Simulation summary

| Crystal | Space group | Case | Functional | Result | experiment |
|---|---|---|---|---|---|
| ZrHf2PdSi4 | Pm | - | PET-OMat-S (machine-learned potential) | modulus of rigidity (Hill average) 50.00 GPa; modulus of elasticity (Hill average) 132.2 GPa; ω_max(Γ) of the simulation cell 400.0 1/cm | - |
| Sn2Ge2TeSSe2 | Pm | superlattice period 3 + 3 | rev-vdW-DF2 | theoretical density 5.591 g/cm^3; mean nearest-neighbor separation 2.671 angstrom; lattice constant a 4.542 angstrom; lattice parameter b 4.049 angstrom; length of lattice vector c 33.92 angstrom; lattice angle β of the conventional cell 90.08 degrees | - |
| Ga6As4BiSb | Pmn21 | superlattice period 2 + 2 | r2SCAN+D3(BJ) | theoretical VBM–CBM gap 0.0 eV | - |
| GaS | - | ultrathin sheet, parallel-stacked bilayer, S on top of S | rev-vdW-DF2 | bilayer binding energy 0.165 J m-2 | - |
| Mg2Zn2S2SeTe | P1 | 2 + 2 superlattice | PET-MAD-S 1.6 (machine-learned potential) | bulk elastic modulus 55 GPa | - |
| CdCl2 | - | ultrathin sheet, 2L, θ = 180°, Cl atop Cl | HSE03 | theoretical lowest direct band-gap energy E_dir 4.979 eV | - |
| Mg3AsP | P3m1 | 1 + 1 superlattice | DFT-PBEsol | atomic volume 20 A^3/atom | - |
| MnBi2Te4 | - | sheet, two layers, parallel, Te over Bi | PBE+D3(BJ) | largest local magnetic moment (spin contribution) 4.059 μB; bilayer binding energy 0.392 J m-2 | - |
| 4H-Ag | - | - | DFT-PBEsol | density of states N(E) averaged over approximately E_F ± 0.4 eV 0.269 states/eV per atom | - |
| Mg2ZnCdTe4 | P-4m2 | 1 + 1 superlattice | DFT-PBEsol | orientationally averaged effective hole mass (harmonic average) 0.277 m0; modulus of rigidity (Hill average) 14.31 GPa; modulus of elasticity (Hill average) 38.42 GPa; elastic constant C11 64.36 GPa; elastic constant C12 22.64 GPa; elastic constant C13 34.63 GPa | - |
| Y2In | P63/mmc | - | SevenNet-0 (machine-learned potential) | atomic volume 29 A^3/atom | volume 28.26 Å³/atom (diffraction) |
| Ti2AlC MAX phase | P63/mmc | - | DFT-r2SCAN | density of states N(E) averaged over approximately E_F ± 0.4 eV 0.357 states/eV per atom | - |